According to r2SCAN+rVV10, averaged at 300 K, GeSi₂O₆ (C2, No. 5) has an avg. m_h* of 6.03 mₑ.
At the HSE06 level, La₆RuI₁₀ (P1̄, No. 2) shows a calculated band gap E_g of 0.51 eV.
At the r²SCAN level, CaLaRuSn (Pnma, No. 62) shows a net spin moment of 0.00 μB per atom.
According to r2SCAN+rVV10, the KBaRh₃PtBi₄(100) surface (P1̄, No. 2) has a surface formation energy of 0.80 J m⁻².
According to r²SCAN, ScGeO (P4/nmm, No. 129) has a B_0 of 108 GPa.
According to r²SCAN, YCo (R3̄m, No. 166) has a B_0 of 59 GPa.
At the HSE06 level, Cs₂Mg₂Se₂S (I4/mmm, No. 139) shows an E_form of -1.28 eV atom⁻¹.
According to r²SCAN, LaBC7 (Cmcm) has a calculated band gap E_g of 0.00 eV.
At the r²SCAN level, Zr₂Si₃ (Pmma, No. 51) shows a shear modulus of 101 GPa and a Young's modulus of 244 GPa.
At the r2SCAN+rVV10 level, CdBeTe₂ (Cc, No. 9) shows a volumetric mass density of 5.63 g/cc, a ΔE vs. competing phases of 18 meV per atom and a cohesive energy per atom of 3.03 eV atom⁻¹.
According to r²SCAN, half-Heusler LiAlGe has a V/N of 17.7 Å3/atom. When LiAlGe (F-43m) is measured, the volume is 17.81 Å³/atom (293 K, diffraction).
At the r²SCAN level, La3O4(NO3) (P-1) shows a V/N of 16.5 Å3/atom.